Calculated properties

Ba2CuAu (P63/mmc) by vdW-DF3-opt2 -> atomic volume 36.5 A^3/atom
AlGe$_{2}$Sb (I-42d), (001) biaxial strain, ε = +0.8% by r2SCAN -> atomic volume 26.7 A^3/atom
zinc-blende HgSe (F-43m), (110) biaxial strain, ε = +2% by TPSSh -> atomic volume 30.9 A^3/atom; vs experiment: unstrained HgSe (F-43m): volume 27.98 Å³/atom (diffraction)
CsKH$_{2}$I$_{4}$ (I422) by LDA -> atomic volume 34.7 A^3/atom
Mg3CdSSeTe2 (Cm), at 3 GPa by r2SCAN -> atomic volume 27.6 A^3/atom
Na3Ag3Sb2 (R-3m), +2% uniaxial strain along [0001] by rev-vdW-DF2 -> atomic volume 26.4 A^3/atom
chalcopyrite CaGeN$_{2}$ by PET-OMat-S (machine-learned potential) -> atomic volume 13.6 A^3/atom
CuAl3As2Te2 (P-4m2) by r2SCAN+D3(BJ)-ATM -> atomic volume 24.7 A^3/atom
L12-ordered CrPt$_{3}$, (110) biaxial strain, ε = +1.5% by MS2 -> atomic volume 14.6 A^3/atom; vs experiment: unstrained CrPt3 (Pm-3m): volume 14.52 Å³/atom (diffraction)
zinc-blende SiGe (F-43m), +0.5% biaxial strain in the (111) plane by SevenNet-l3i5 (machine-learned potential) -> atomic volume 22.0 A^3/atom
Zr$_{4}$TiCu (P4/mmm) by r2SCAN+SOC -> atomic volume 20.3 A^3/atom
HfSeTe (P3m1) by rVV10 -> atomic volume 28.7 A^3/atom